First-principles data

Compound & Symmetry & System & Theory & Remark & Result & experiment \\
\hline
TlGaCl$_{6}$ & R$\bar{3}$ & - & BLYP & - & electron effective mass m* 0.46 m₀ & - \\
NaAcSeTe & R3m & - & r2SCAN+D3(BJ) & doubtful: it includes the strain energy of another functional's geometry & ΔE$_{f}$ -1.84 eV atom⁻¹ & - \\
RhNiSi4 & R-3m & - & revTPSS & - & electronic DOS in a window of about ±0.2 eV centered on the Fermi energy 0.186 states/eV per atom & - \\
HfMoS$_{3}$Te & P3m1 & +1.6% equibiaxial strain in (0001) & optPBE-vdW & - & volume per atom 23.1 A^3/atom & - \\
C40 VSi$_{2}$ & - & -1.2% [11$\bar{2}$0] uniaxial strain & DFT-r2SCAN & - & volume per atom 12.4 A^3/atom & unstrained VSi2 (P6422): volume 12.82 Å³/atom (diffraction) \\
Co$_{2}$PdNi$_{2}$ & C2/m & - & SevenNet-0 (machine-learned potential) & - & softest optical mode frequency at q = 0 (negative if unstable) 141.4 1/cm & - \\
NiAgC$_{4}$N$_{4}$ & Cmcm & - & DFT-PBEsol & doubtful: it includes the strain energy of another functional's geometry & ΔE$_{f}$ 0.58 eV atom⁻¹ & - \\
ZrIrNiSi2 & I-4m2 & - & DFT-r2SCAN & - & volume per atom 14.5 A^3/atom & - \\
Ag$_{2}$HgSiSeTe$_{3}$ & Cm & - & DFT-HSE06 & - & calculated VBM–CBM gap 0.86 eV & - \\
ZrTiAg & P4/nmm & - & DFT-HSE06 & - & softest optical mode frequency at q = 0 (negative if unstable) 79.67 1/cm & - \\
Ca$_{2}$PdSe & R$\bar{3}$m & - & DFT-PBEsol & - & elastic constant C$_{33}$ 80.20 GPa; elastic constant C$_{44}$ 34.03 GPa; ν$_{VRH}$ 0.285; speed of sound (longitudinal, polycrystalline) 4.304 km/s; polycrystalline transverse sound velocity 2.360 km/s; Debye temperature (elastic) 268.0 K & - \\
ordered Ga$_{0.75}$Al$_{0.25}$N & P$\bar{4}$3m & - & DFT-r2SCAN & - & volume per atom 11.2 A^3/atom & - \\
MnPt$_{5}$ & Cmmm & - & DFT-r2SCAN & without LO-TO splitting & highest Γ-point phonon frequency 215 1/cm & - \\
As2SSe2 & R-3m & +1.5% biaxial strain in the (0001) plane & DFT (LDA) & without LO-TO splitting & highest Γ-point phonon frequency 256 1/cm & - \\
SnSi4 & Imm2 & - & DFT-PBEsol & - & calculated VBM–CBM gap 0.16 eV & - \\
GaAl$_{6}$P$_{4}$As$_{3}$ & R3m & - & r2SCANh & - & calculated VBM–CBM gap 2.16 eV & - \\
BaP & P-62m & - & DFT-HSE06 & - & calculated smallest direct gap 1.338 eV & - \\
MgHg$_{2}$Zn$_{3}$Se$_{6}$ & P3m1 & - & DFT-HSE06 & - & volume per atom 25.7 A^3/atom & - \\
CsAuF$_{6}$ & R$\bar{3}$ & - & DFT-r2SCAN & - & softest optical mode frequency at q = 0 (negative if unstable) 64.55 1/cm; average high-frequency dielectric constant 2.435; zero-frequency electronic refractive index (directional average) 1.560; optical anisotropy Δn (n$_{e}$ − n$_{o}$) 0.015 & - \\
CaGaH$_{5}$ & P2$_{1}$ & - & DFT-PBEsol & without LO-TO splitting & highest Γ-point phonon frequency 1902 1/cm & - \\
pyrite-type SiO$_{2}$ & Pa$\bar{3}$ & - & r2SCAN+D4 & - & softest optical mode frequency at q = 0 (negative if unstable) 347.0 1/cm; average high-frequency dielectric constant 3.724; zero-frequency electronic refractive index (directional average) 1.930; optical anisotropy Δn (n$_{e}$ − n$_{o}$) 0.000 & SiO2 (amorphous): electronic permittivity 2.098 (extrapolated from visible refractive index, refractive index dispersion), refractive index 1.458 (visible); SiO2 (quartz (amethyst), P3121): size of the birefringence 0.009 (single crystal) \\
KBe$_{2}$BO$_{3}$F$_{2}$ & R32 & - & PET-OMAD-S (machine-learned potential) & - & lattice thermal conductivity (κ$_{xx}$ + κ$_{yy}$ + κ$_{zz}$)/3 at 300 K 2.708 W/m·K; 300 K lattice thermal conductivity (LTC) transverse to the c axis 3.730 W/m·K; lattice thermal conductivity κ$_{L}$ along c at 300 K 0.664 W/m·K; directionally averaged lattice thermal conductivity at 300 K without isotope scattering 2.727 W/m·K & thermal conductivity 2.5 W/(m K) (single crystal) \\
RhCu2In & P4/mmm & -1.2% uniaxial strain along [001] & DFT-HSE06 & - & volume per atom 14.3 A^3/atom & - \\
Zr$_{2}$PtNiGe$_{2}$ & P$\bar{4}$m2 & in the Ti$_{2}$PtNiGe$_{2}$ lattice & TASK & - & calculated smallest direct gap 1.027 eV & - \\